We ran PBEsol on ordered YSe₀.₅S₀.₅ [No. 123] and found that its bulk modulus B0 is 95 GPa.
We ran LDA on HfCu2In [Fm-3m] and found that its bulk modulus B0 is 151 GPa.
We ran PBEsol on B2 RuAl [Pm-3m] and found that its bulk modulus B0 is 220 GPa. When RuAl (Pm-3m) is measured, the bulk modulus is 208 GPa (polycrystal, experimental column of Table 8).
We ran PBEsol on CaAl2Si2-type BaCd₂As₂ and found that its bulk modulus B0 is 51 GPa.
When ordered Cd₀.₂₅Zn₀.₇₅O [No. 215] is calculated with PBEsol, the bulk modulus B0 is 135 GPa.
We ran PBEsol on CsI [Fm-3m] and found that its bulk modulus B0 is 10 GPa. As measured, CsI (Pm-3m) has a bulk modulus of 12.6 GPa.
When cubic niobium(IV) carbide (at 7.5 GPa) is calculated with PBE, the bulk modulus B0 is 333 GPa. Experiment gives NbC (Fm-3m) at ambient pressure a bulk modulus of 320 GPa (298 K, isothermal).
When bcc elemental tantalum is calculated with LAK, the bulk modulus B0 is 192 GPa. Experiment gives Ta (Im-3m) a bulk modulus of 196 GPa (298 K).
When Cu₂RhAg [No. 156] is calculated with PET-OMat-S (machine-learned potential), the bulk modulus B0 is 145 GPa.
When L12 CuAu₃ (on the lattice of LiAu3) is calculated with PBEsol, the bulk modulus B0 is 167 GPa.
When hexagonal tantalum diboride is calculated with PET-MAD-S 1.6 (machine-learned potential), the bulk modulus B0 is 250 GPa. When it is measured, the bulk modulus is 336.3 GPa (AlB2-type hexagonal, powder, equation of state from high-pressure X-ray diffraction).
When CsRb3Br4 [Pm-3m] is calculated with PBEsol, the bulk modulus B0 is 13 GPa.
When zinc monoselenide [No. 194] is calculated with PBEsol, the bulk modulus B0 is 83 GPa. Experimentally, ZnSe (F-43m) has a bulk modulus of 64.57 GPa.
When Si₂As₂O [No. 36] is calculated with PBEsol, the bulk modulus B0 is 32 GPa.
When Ti₂NbCN₂ [No. 139] is calculated with PBEsol, the bulk modulus B0 is 304 GPa.
When ordered Na₀.₅Li₁.₅S [No. 224] is calculated with PBEsol, the bulk modulus B0 is 38 GPa.
When Sc₂Fe [No. 140] is calculated with PBEsol, the bulk modulus B0 is 94 GPa.
We ran PBEsol on ordered ZnTe₀.₅Se₀.₅ [No. 115] and found that its bulk modulus B0 is 56 GPa.
We ran PET-OMAD-S (machine-learned potential) on Ga2AlP2Sb [I-4m2] and found that its bulk modulus B0 is 68 GPa.
When rock-salt NaCl [Fm-3m] (at 2 GPa) is calculated with PET-OMAD-S (machine-learned potential), the bulk modulus B0 is 35 GPa. In experiments on NaCl (Fm-3m) at ambient pressure, the bulk modulus is 24.1 GPa.
We ran r²SCAN on CaLi [No. 221] and found that its bulk modulus B0 is 17 GPa.
We ran PBEsol on Ta₂NbN₃ [No. 155] and found that its bulk modulus B0 is 356 GPa.
We ran rev-vdW-DF2 on carborundum [No. 187] (-1% biaxial strain in the (0001) plane) and found that its bulk modulus B0 is 103 GPa. As measured, unstrained SiC (β (3C), F-43m) has a bulk modulus of 225 GPa (298 K, from elastic constants).
We ran PET-OMAD-S (machine-learned potential) on molybdenum and found that its bulk modulus B0 is 259 GPa. In the lab, it shows a bulk modulus of 272 GPa.